Cu2CdSnO4 (P-3m1), +1.6% biaxial strain in the (11-20) plane, other dimensions held | DFT (PBE) (remark: doubtful: the average over energy may be far from the value at the Fermi level itself, and can even change the other way) | density of states within about 0.2 eV of the Fermi level 0.643 states/eV per atom
NiSi2 (Fm-3m) | DFT (PBE) | volume 13.4 Å³/atom; vs observed: volume = 13.17 Å³/atom (diffraction)